Crystal  Space group  System  Theory  Remark  Result  expt.
cotunnite-type PbBr<sub>2</sub>  -  -  r2SCAN+SOC  -  volume 31.9 Å³/atom  volume = 30.32 Å³/atom (diffraction)
WPb<sub>3</sub>O<sub>5</sub>BrCl  Cmcm  -3% biaxial strain in the (010) plane  PET-OMat-S (machine-learned potential)  -  volume 19.6 Å³/atom  -
ordered CdS<sub>0.6</sub>Se<sub>0.4</sub>  Cm  -  Stillinger-Weber (force field)  -  volume 25.9 Å³/atom  -
ZnSrPF  P4/nmm  -  SevenNet-0+D3(BJ) (machine-learned potential)  -  volume 17.7 Å³/atom  volume = 18.31 Å³/atom (diffraction)
K2Hf2O5  Pnna  -0.75% biaxial strain in the (001) plane  PBEsol  -  longest K bond length in the first coordination shell 2.687 Å; relative change in the (001) interplanar spacing 0.802 %  -
Ru<sub>2</sub>TaTi  Fm-3m  at 12 GPa  r2SCAN  -  lowest zone-center optical phonon frequency (negative if imaginary) 181.6 1/cm  -
trigonal Te  P3121  -1.5% uniaxial strain along [1-100]  PBEsol+D4  -  E(ε) − E(0) 0.816 meV/atom; tension-positive uniaxial stress -0.573 GPa  -
AlCo<sub>8</sub>Ta<sub>3</sub>  C2/m  -  EAM (force field)  -  modulus of rigidity (Hill average) 63.66 GPa; Hill-averaged Young's modulus 173.2 GPa; Poisson's ratio (Hill) 0.360; polycrystalline P-wave velocity 5.059 km s⁻¹; S-wave velocity of the polycrystalline material 2.364 km s⁻¹; elastic Debye temperature θ<sub>D</sub> 340.1 K  -
TiSi<sub>2</sub>O<sub>6</sub>  C2  +1.5% biaxial strain in the (001) plane  PBE  -  volume 15.7 Å³/atom  -
PbSrAsI  R3m  -  optB88-vdW  -  volume 35.9 Å³/atom  -
TlBr  F-43m  -  r2SCAN  -  volume 51.1 Å³/atom  TlBr (Pm-3m): volume = 31.52 Å³/atom (diffraction)
SnTi<sub>2</sub>ZrS<sub>8</sub>  P2  -  rev-vdW-DF2  -  volume 20.9 Å³/atom  -
tetragonal PbTiO3  P4mm  +0.8% uniaxial strain along [001]  PBE  -  a-axis lattice constant 3.836 Å; c lattice constant 4.799 Å; ρ 7.126 g/cc; average nearest-neighbor distance 1.993 Å; d<sub>min</sub>(Ti–first shell) 1.747 Å; longest Ti bond length in the first coordination shell 1.747 Å  unstrained PbTiO3 (P4mm): density = 7.9 g/cm³ (single crystal); unstrained PbTiO3 (tetragonal perovskite, P4mm): a = 3.902, c = 4.143 Å
B<sub>3</sub>PSb<sub>2</sub>  P3m1  +2% biaxial strain in the (0001) plane  GW (G₀W₀@PBE)  -  calculated E<sub>gap</sub> 1.01 eV  -
ordered Mo<sub>0.5</sub>W<sub>0.5</sub>S<sub>2</sub>  -  isolated sheet  PBEsol  -  ionization energy 5.86 eV  -
Ta<sub>4</sub>C<sub>3</sub>Si  P6<sub>3</sub>/mmc  -  r2SCAN  -  formation energy per atom -0.66 eV atom⁻¹  -
Ti<sub>2</sub>Hf<sub>2</sub>CN<sub>3</sub>  R-3m  -  rev-vdW-DF2  -  electronic DOS in a window of about ±0.2 eV centered on the Fermi energy 0.317 states/eV per atom  -
ordered NbW<sub>0.5</sub>Mo<sub>0.5</sub>O<sub>4</sub>  C2/m  +2.4% biaxial strain in the (100) plane  PBE  -  a-axis lattice constant 9.645 Å; b-axis length 5.783 Å; c lattice constant 5.092 Å; ρ 6.942 g/cc; average nearest-neighbor distance 2.018 Å; d<sub>min</sub>(Mo–first shell) 2.023 Å  -
ordered W<sub>0.5</sub>Mo<sub>0.5</sub>S<sub>1.5</sub>Te<sub>0.5</sub>  P3m1  +3% biaxial strain in the (0001) plane, other dimensions held  LDA  doubtful: the gap is so narrow that the bands may be crossed or inverted  calculated E<sub>gap</sub> 0.02 eV  -
ordered ZnSe<sub>0.5</sub>Te<sub>0.5</sub>  P3m1  +3% uniaxial strain along [0001]  LDA  -  lowest zone-center optical phonon frequency (negative if imaginary) 46.73 1/cm  -
Co<sub>7</sub>Tb<sub>2</sub>B<sub>3</sub>  P6/mmm  -  PBE  -  a-axis lattice constant 5.033 Å; c lattice constant 12.73 Å  a = 5.057 Å (298 K)
Sr2TiNbO6  P4/mmm  -  LDA  -  volume 12.1 Å³/atom  -
MgSr<sub>2</sub>B<sub>2</sub>O<sub>6</sub>  C2/m  -1.5% biaxial strain in the (010) plane  WC  -  electron effective mass m* 0.51 m0  -
Pt4GeSi3  Cmc21  +0.5% biaxial strain in the (001) plane  r2SCAN  -  electronic DOS in a window of about ±0.4 eV centered on the Fermi energy 0.247 states/eV per atom; E(ε) − E(0) 0.619 meV/atom; average in-plane stress (tensile positive) 1.401 GPa  -